Simulation summary

- LaPtSb in No. 63: r²SCAN volume 26 Å³ per atom
- La2TeSeCl2 in Pmm2: HSE06+D3(BJ) volume 33 Å³ per atom
- Rb₃La₃S₃Te₂Se in No. 8: BEEF-vdW volume 36 Å³ per atom
- Sr₂Au₂NiO₂Se₂ in No. 139: PBEsol volume 17 Å³ per atom
- ZrMoSi₂ in No. 11: PBEsol volume 16 Å³ per atom
- MgY2Te4 in R-3m: LDA volume 30 Å³ per atom
- Sc₂FeRuIn₂ in No. 38: r²SCAN volume 18 Å³ per atom
- magnesium telluride (MgTe) in No. 12: HSE06+D3(BJ) volume 31 Å³ per atom [experimental value: MgTe (P63mc): volume 33.00 Å³/atom (diffraction)]
- Li₂PtIn in No. 216: BEEF-vdW volume 17 Å³ per atom
- CaPb₂SnTe₄ in No. 123, +1.2% equibiaxial strain in (001): r²SCAN volume 35 Å³ per atom
- KNaYScSe₄ in No. 10: r2SCAN+D3(BJ) volume 26 Å³ per atom
- layered lithium niobite, +2% equibiaxial strain in (10-10): HISS volume 10 Å³ per atom [experimental value: unstrained LiNbO2 (P63/mmc): volume 9.66 Å³/atom (diffraction)]
- Sr2LiO2Br in R-3m: PBEsol volume 21 Å³ per atom
- Cd2C3 in C2/m: PBEsol volume 15 Å³ per atom
- Au₄SnIn in No. 65: PBEsol volume 19 Å³ per atom
- Ca₂CuZn₆ in No. 164: optB88-vdW volume 18 Å³ per atom
- InAl₂NAs₂ in No. 8: LDA volume 19 Å³ per atom
- Zr₂CoAl₈ in No. 123: PBEsol volume 16 Å³ per atom
- ordered In₀.₂₅Al₀.₂₅Ga₀.₅Sb in No. 38: PBEsol volume 30 Å³ per atom
- Ti₃Fe₂Zn in No. 123, under 2.5 GPa pressure: HSEsol volume 13 Å³ per atom
- dibismuth triselenide (Bi₂Se₃) in No. 11, -4.5% equibiaxial strain in (100): PET-MAD-S 1.6 (machine-learned potential) volume 31 Å³ per atom [experimental value: unstrained Bi2Se3 (R-3m): volume 28.38 Å³/atom (diffraction)]
- ordered Cd₀.₂₅Hg₀.₅Zn₀.₂₅S in No. 38: Stillinger-Weber (force field) volume 24 Å³ per atom
- Na2CaSbH in P4/mmm: PET-MAD-S 1.6 (machine-learned potential) volume 21 Å³ per atom
- scandium orthotantalate (ScTaO₄) in No. 141: PBEsol volume 13 Å³ per atom
- ordered Mg₀.₂₅Zn₀.₇₅S₀.₅Se₀.₂₅Te₀.₂₅ in No. 6: PBEsol volume 23 Å³ per atom
- CaCd₃F₈ in No. 221: r²SCAN volume 13 Å³ per atom
- Pt₂CuAl in No. 123: optB86b-vdW volume 14 Å³ per atom
- Hg4S2SeTe in I-42m: PET-MAD-S 1.6 (machine-learned potential) volume 29 Å³ per atom
- lanthanum fluoroselenide (LaSeF) in No. 166: r²SCAN volume 25 Å³ per atom
- LiSr2AuO4 in P4/mmm: optB86b-vdW volume 14 Å³ per atom
- LaCu2Ni3 in P6/mmm: PBEsol volume 14 Å³ per atom
- ordered InAs₀.₇₅Sb₀.₂₅ in No. 160: GFN1-xTB (tight binding) volume 30 Å³ per atom